| Crystal | Symmetry | Method | Calculated bandgap [eV] | measured |
|---|---|---|---|---|
| GaAlO3 | R3c | DD-RSH-CAM with spin-orbit coupling | 7.49 | GaAlO3 (alloy, R-3c): band gap = 6.45 eV (film, XPS energy-loss onset) |
| rhombohedral cesium germanium iodide | - | HSE | 1.11 | band gap = 1.6 eV |